Simulation summary

According to r2SCAN meta-GGA, hexagonal Sc-Ru-In compound Sc3Ru2In3 (P-62m) has a density of 7.182 g/cc, an avg. NN distance r_NN of 2.817 Å, a unit cell dimension a of 7.454 Å, a length of lattice vector c of 3.274 Å and a mean Sc-site bond distance (CN = 12) of 3.030 Å.

At the HSE06 hybrid DFT level, rhombohedral copper nickel silicide (CuNiSi4) (R-3m) shows a mean atomic volume of 13.9 Å³ per atom.

According to DFT-LDA, ZnSnBi2 (I-42d) (remark: doubtful: it includes the strain energy of another functional's geometry) has a formation enthalpy of 0.13 eV/atom.

At the PET-MAD-S 1.6+D3(BJ) (machine-learned potential) level, triclinic Na2PtI2Br4 (P-1) shows a mean atomic volume of 29.7 Å³ per atom.

At the PBEsol+U level, hexagonal gadolinium nickel arsenide (GdNiAs) (P6_3/mmc) shows a net spin moment of 2.39 μB per atom.

According to MACE-MPA-0 (machine-learned potential), orthorhombic ordered Rb0.5Li0.5Cl (Cmcm) has a mean atomic volume of 28.1 Å³ per atom.

According to OFR2, SnTiSe2Te2 (P3m1) (remark: doubtful: it includes the strain energy of another functional's geometry) has a formation enthalpy of -0.59 eV/atom.

According to DFT (PBEsol), tetragonal ordered BeZn0.5Cd0.5Se2 (I-4) has a lowest optical-branch frequency at the BZ center (negative for an imaginary mode) of 68.53 1/cm.

At the HSE06 hybrid DFT level, orthorhombic Mg-Y-Zn-In compound MgYZn2In (F222) shows a mean density of states in a window of roughly ±0.4 eV centred on E_F of 0.395 states/eV per atom and a largest normal-mode wavenumber at the simulation cell's Brillouin-zone center of 275.8 1/cm.

At the DFT (PBEsol) level, orthorhombic ordered In0.75Al0.25Sb0.75As0.25 (Pmm2) shows a mean atomic volume of 31.3 Å³ per atom.

According to r2SCAN meta-GGA, Ca2Pd2In (Immm) has a mean density of states in a window of roughly ±0.2 eV centred on E_F of 0.547 states/eV per atom, a direction-averaged Drude plasma frequency of 5.032 eV and a ⟨ρλ⟩ (orientational average) of 13.16 10⁻¹⁶ Ω m².

At the r2SCAN meta-GGA level, monoclinic lithium strontium iodide (Li2SrI4) (C2/m) shows a lowest optical-branch frequency at the BZ center (negative for an imaginary mode) of 30.97 1/cm, a relative permittivity ε_r (electronic contribution, averaged over directions) of 3.108 and a directionally averaged long-wavelength refractive index of 1.763.

At the DFT (PBEsol) level, WCrN (P4/nmm) shows a lowest optical-branch frequency at the BZ center (negative for an imaginary mode) of 89.24 1/cm.

At the r2SCAN meta-GGA level, cubic rubidium hexafluorotantalate (RbTaF6) (Fm-3m) (remark: doubtful: two programs disagree under PBEsol) shows a lowest optical-branch frequency at the BZ center (negative for an imaginary mode) of 15.98 1/cm.

At the HSE06+D3 level, hexagonal gallium telluride (P6_3/mmc) shows a calculated electronic band gap of 0.99 eV. As measured, GaTe (P63/mmc) has a smallest direct gap of 1.45 eV (film, optical transmission).

According to r2SCAN+rVV10, SnB2TiO6 (R-3) (-0.8% biaxial strain in the (11-20) plane) has an E_strained − E_unstrained of 1.050 meV/atom and an average in-plane stress (tensile positive) of -1.934 GPa.